Calculated properties

| compound | symmetry | case | functional | result | expt. |
|---|---|---|---|---|---|
| ZrSnBa2O6 | #123 | - | PBEsol | calculated lowest direct band-gap energy E_dir 2.616 eV | BaZr0.5Sn0.5O3 (alloy, Pm-3m): band gap 4.2 eV (UV-vis diffuse reflectance at room temperature) |
| Sn4Se5S3 | Cm | -2% biaxial strain in the (010) plane | LAK | directional harmonic mean hole mass ⟨1/mh*⟩⁻¹ 0.714 m0 | - |
| LiAuSn2 | P-3m1 | -1% uniaxial strain along [0001] | TPSS | volume per atom 22.5 Å^3/atom | - |
| In2GaNAs2 | Imm2 | - | PET-MAD-S 1.6 (machine-learned potential) | bulk modulus 79 GPa | - |
| WTiO5 | #38 | - | PBEsol | DOS within ~0.2 eV of EF 0.084 states/eV per atom | - |
| Ti2HfSr3O9 | #65 | at 2 GPa | PET-MAD-S 1.6 (machine-learned potential) | volume per atom 12.5 Å^3/atom | - |
| WMoS2Se2 | Pm | +2% biaxial strain in the (001) plane, other dimensions held | PBE+D3(BJ) | conduction-band effective mass 0.71 m0 | - |
| AuLi2Ge | #216 | - | PBE | calculated energy gap 0.00 eV | - |